Simulation summary

Ag<sub>2</sub>GaAlS<sub>4</sub> (space group I-4, no. 82), under biaxial strain of +1.6% in the (001) plane by WC → ΔE vs. the undeformed cell 2.080 meV per atom, mean biaxial stress (tension positive) 0.978 GPa
mercury telluride (space group P6<sub>3</sub>/mmc, no. 194) by DFT (PBE) → average volume per atom 37.8 Å³ per atom; vs observed: HgTe (F-43m): volume = 33.85 Å³/atom (diffraction)